{"formula": "AlMgPt6", "sg": "Fm-3m", "xc": "PBEsol", "frequency of the lowest Γ-point optical mode (negative values denote imaginary frequencies) [1/cm]": 53.59}
{"formula": "chalcopyrite CuBSe2", "case": "[110] axis strained by +3%, remaining dimensions unchanged", "xc": "PBEsol", "remark": "without LO-TO splitting", "top zone-centre optical mode [1/cm]": 574}
{"formula": "AlLiSi2O6", "sg": "C222", "experimental value": "AlLiSi2O6 (spodumene, C2/c): density = 3.18 g/cm³ (single crystal)", "xc": "HSE06", "cell length a [angstrom]": 5.239, "b lattice parameter [angstrom]": 9.079, "c lattice constant [angstrom]": 5.476, "density [g cm⁻³]": 2.373, "average nearest-neighbour interatomic distance [angstrom]": 1.662}
{"formula": "Sc2MgSiN4", "sg": "I-42m", "xc": "r²SCAN", "static relative permittivity": 11}
{"formula": "L11 CuAu", "experimental value": "CuAu (P4/mmm): volume = 14.39 Å³/atom (diffraction)", "xc": "LDA", "V/N [Å³/atom]": 14}
{"formula": "SnV", "sg": "P6/mmm", "xc": "PBEsol+SOC", "N(E) within ~0.2 eV of EF [states/eV per atom]": 0.874}
{"formula": "VCu3Se3Te", "sg": "R3m", "xc": "MS-B86bl", "mh* (harmonic average over directions) [m_e]": 0.514}
{"formula": "KBiTe2", "sg": "R3m", "case": "at 3 GPa", "xc": "r²SCAN", "cell length a [angstrom]": 4.411, "c lattice constant [angstrom]": 24.43, "density [g cm⁻³]": 6.089, "average nearest-neighbour interatomic distance [angstrom]": 3.185, "mean distance between the tellurium site and the 6 closest atoms [angstrom]": 3.266}
{"formula": "Ca4SeTe3", "sg": "R3m", "xc": "LDA", "mh* (harmonic average over directions) [m_e]": 1.950}
{"formula": "Ga2Ag2MgSr", "sg": "P-3m1", "xc": "r²SCAN+SOC", "V/N [Å³/atom]": 22}
{"formula": "SnSi3S8", "sg": "P-4", "xc": "r²SCAN", "effective mass of electrons [m_e]": 0.89}
{"formula": "Rh3P3I5Cl", "sg": "P31m", "xc": "vdW-DF-cx", "remark": "doubtful: it includes the strain energy of another functional's geometry", "enthalpy of formation [eV/atom]": -0.5}
{"formula": "SnZrBr8", "sg": "P2", "xc": "optB88-vdW", "V/N [Å³/atom]": 33}
{"formula": "SnCd4SiO8", "sg": "P2/m", "xc": "LDA", "remark": "doubtful", "mh* (harmonic average over directions) [m_e]": 4.692}
{"formula": "Ga2LaMg", "sg": "P4/mmm", "xc": "optPBE-vdW", "enthalpy of formation [eV/atom]": -0.4}
{"formula": "SnZrRa2O6", "sg": "Fm-3m", "case": "+2% (001) biaxial strain, out-of-plane dimension fixed", "xc": "PBEsol", "static relative permittivity": 30}
{"formula": "PdAu2Zn", "sg": "I-4m2", "xc": "PBEsol", "N(E) within ~0.2 eV of EF [states/eV per atom]": 0.247, "Fermi-surface average of vF [10⁵ m/s]": 10.78, "G_Hill [GPa]": 28.31, "isotropic Young's modulus in the Voigt–Reuss–Hill (VRH) scheme [GPa]": 80.48, "elastic constant C11 [GPa]": 184.2, "elastic constant C12 [GPa]": 175.1}
{"formula": "BiAuCa", "sg": "P63mc", "xc": "PBEsol", "N(E) within ~0.2 eV of EF [states/eV per atom]": 0.162}
{"formula": "HfZnIn2N4", "sg": "Pm", "xc": "SCAN+rVV10", "V/N [Å³/atom]": 14}
{"formula": "CuRuTi2", "sg": "P4/mmm", "xc": "GAM", "enthalpy of formation [eV/atom]": -0.3}
{"formula": "SnPbIn2Rb2", "sg": "P4mm", "xc": "MACE-MPA-0 (machine-learned potential)", "elastic constant C44 [GPa]": 5.85, "VRH Poisson's ratio": 0.271, "longitudinal wave velocity of the polycrystalline aggregate [km s⁻¹]": 2.078, "transverse acoustic velocity vT in polycrystalline form [km s⁻¹]": 1.164, "Debye temperature (elastic) [K]": 114.6}
{"formula": "Al4MgSr", "sg": "P6/mmm", "xc": "PBEsol", "c-axis resistivity scaling figure of merit (ρ0λ) [10⁻¹⁶ Ω m²]": 16.78}
{"formula": "InCu2", "sg": "R3m", "case": "in the Ag2In lattice", "xc": "BEEF-vdW", "c-axis resistivity scaling figure of merit (ρ0λ) [10⁻¹⁶ Ω m²]": 11.53}
{"formula": "D022 vanadium trialuminide", "case": "+4.5% shear deformation between [100] and [001]", "xc": "HSE06", "N(E) within ~0.2 eV of EF [states/eV per atom]": 0.142, "E(ε) − E(0) [meV/atom]": 10.34, "shear stress [GPa]": 5.134}